With SevenNet-l3i5 (machine-learned potential), we obtain for MnIr2NiAl4 (space group Cmmm) a VRH shear modulus G of 47.18 GPa and an E_Hill of 129.4 GPa. With PBE, we obtain for CrNiAs (space group P-62m) a net magnetization of 1.0 μB/atom. Measurements on CrNiAs (P-62m) find a net moment of 0.37 μB/atom (at 4.2 K, from magnetisation, by an Arrott plot, on a polycrystal). Calculations on Al1 Ga1 N2 (space group Pmn21, #31) (biaxial ε_∥ = +1.6%, (001) plane) with LDA yield a directionally averaged hole effective mass (harmonic mean) of 0.546 m_e. With PET-OMat-S (machine-learned potential), we obtain for Ag1 As1 Cl1 Ni1 (space group R3m, #160) a formation energy of -0.2 eV/atom. With PBE, we obtain for GaAl4As4Sb (space group R3m) (-1.6% biaxial strain in the (0001) plane) an a of 4.063 Å, a lattice parameter c of 50.99 Å, a volumetric mass density of 4.098 g cm⁻³, a mean NN distance of 2.493 Å, a shortest Sb–X distance (X in the first shell) of 2.586 Å and a maximum distance from Sb to its first-shell neighbors of 2.677 Å. With HSE06, we obtain for LaCo3B4O12 (space group R32) (+2% biaxial strain in the (0001) plane) a calculated smallest valence-to-conduction band gap at the same k-point of 3.782 eV. Calculations on N8 V7 W1 (space group P-3m1, #164) with PET-OMat-S (machine-learned potential) yield a bulk elastic modulus of 326 GPa. With LDA, we obtain for C4 Ti3 V3 (space group P3m1, #156) (remark: doubtful) a net magnetization of 0.1 μB/atom. Calculations on LaAs3O8 (space group Cm) (at 3 GPa) with PBEsol yield a conduction-band effective mass of 1.30 m_e. With PBE, we obtain for HfTiWN3 (space group P3m1) a V/N of 11 Å^3/atom. Calculations on blue gold (AuIn2) with PBEsol yield an a of 6.522 Å, a volumetric mass density of 10.21 g cm⁻³, a mean NN distance of 2.824 Å, a shortest Au–X distance (X in the first shell) of 2.824 Å and a maximum distance from Au to its first-shell neighbors of 2.824 Å. In the lab, AuIn2 (Fm-3m) shows a = 6.51 Å (CaF2 type) and a density of 10.3 g/cm³. Calculations on Al2 Ga1 S6 Sc1 (space group R3, #146) with PBE yield a formation energy of -1.1 eV/atom. Calculations on spinel CdCr2S4 (space group Fd-3m) (+2.25% biaxial strain in the (001) plane) with PBE yield a volumetric mass density of 4.109 g cm⁻³, a mean NN distance of 2.434 Å, a shortest Cd–X distance (X in the first shell) of 2.540 Å, a maximum distance from Cd to its first-shell neighbors of 2.540 Å and a strain perpendicular to the (001) plane of -2.768 %. In experiments on unstrained CdCr2S4 (spinel, Fd-3m), the density is 4.23 g/cm³ (experimental density). Calculations on Ag3 Au1 Ga1 In3 (space group Amm2, #38) (biaxial ε_∥ = -3%, (010) plane) with PBE yield an a of 5.069 Å, a b lattice parameter of 6.591 Å, a lattice parameter c of 9.723 Å, a volumetric mass density of 9.556 g cm⁻³, a mean NN distance of 2.894 Å and a shortest Au–X distance (X in the first shell) of 2.885 Å. With PET-OMat-S (machine-learned potential), we obtain for LiCa4GaAs4 (space group Cm) (remark: without LO-TO splitting) a highest-frequency Γ mode without LO–TO splitting of 453 1/cm. With r2SCAN, we obtain for Co3 O8 Zn2 (space group P63mc, #186) (biaxial ε_∥ = +0.5%, (0001) plane) a maximum local spin moment of 0.687 Bohr magnetons, a strain energy of 0.511 meV/atom and an average of the two in-plane principal stresses (tension taken as positive) of 1.798 GPa.